compound, space group, system, method, remark, result, measured
BiIn2S, R-3m, -, DFT (PBEsol), -, electronic DOS in a window of about ±0.2 eV centered on the Fermi energy 0.504 states/eV per atom; Fermi velocity averaged over the Fermi surface 7.709 10⁵ m/s; single-crystal elastic constant C11 64.55 GPa; single-crystal elastic constant C12 47.92 GPa; single-crystal elastic constant C13 51.30 GPa; single-crystal elastic constant C33 57.03 GPa, -
ordered CuAl0.5Ga0.5SeTe, C2, -, SCAN+rVV10, -, ΔE_f -0.43 eV per atom, -
InMgTlCl6, P312, -, vdW-DF2, -, ΔE_f -1.60 eV per atom, -
AgLaOS, Cmme, -, HSE06 hybrid DFT, -, volume per atom 19.8 Å3/atom, AgLaOS (P4/nmm): volume = 18.53 Å³/atom (diffraction)
Sb2Se2Te, R3m, -3% uniaxial strain along [0001], r²SCAN+D3(BJ), without LO-TO splitting, top zone-centre optical mode 193 cm⁻¹, -
L10 CdPd, -, -, r2SCAN meta-GGA, -, a 3.037 Å; unit-cell edge length c 3.663 Å; mass per unit volume 10.75 g cm⁻³; avg. NN distance r_NN 2.823 Å, "a = 3.028, c = 3.631 Å (diffraction)"
Ti2Co, I4/mmm, at 8 GPa, PET-OMat-S (machine-learned potential), -, lowest ω_opt(Γ) (< 0 if imaginary) 199.6 cm⁻¹, -
alpha-V2Zn2O7, -, "under uniaxial strain of -1.5% in the [001] direction, other dimensions fixed", r2SCAN meta-GGA, without LO-TO splitting, top zone-centre optical mode 984 cm⁻¹, -